DFT results

When SnCoMg2 (P63/mmc) (uniaxial strain ∥ [11-20]: +1%) is calculated with DFT-HSE06, the atomic volume is 17.9 Å3/atom.
We ran DFT-HSE06 on kotulskite (PdTe) (P63/mmc) (uniaxial strain ∥ [1-100]: +1.2%) and found that its atomic volume is 21.4 Å3/atom. As measured, unstrained PdTe (P63/mmc) has a volume of 21.17 Å³/atom (diffraction).
We ran DFT-HSE06 on Rh4AlGaSi4 (C2/m) and found that its atomic volume is 14.4 Å3/atom.
We ran AM05 on AlAgTe2 (I-42d) (-0.8% equibiaxial strain in (110)) and found that its atomic volume is 29.9 Å3/atom. In experiments on unstrained AlAgTe2 (I-42d), the volume is 29.31 Å³/atom (diffraction).
When In2PBi (I-42d) is calculated with DFT-r2SCAN, the atomic volume is 31.4 Å3/atom.
When Nb2Ba4O9 (P63/m) is calculated with DFT-r2SCAN, the atomic volume is 17.7 Å3/atom.
We ran rev-vdW-DF2 on h-BN (+1.2% equibiaxial strain in (0001)) and found that its atomic volume is 9.2 Å3/atom. When unstrained BN (P63/mmc) is measured, the volume is 9.04 Å³/atom (diffraction).
We ran DFT-HSE06 on SrAuZn2Sn (Imm2) and found that its atomic volume is 22.9 Å3/atom.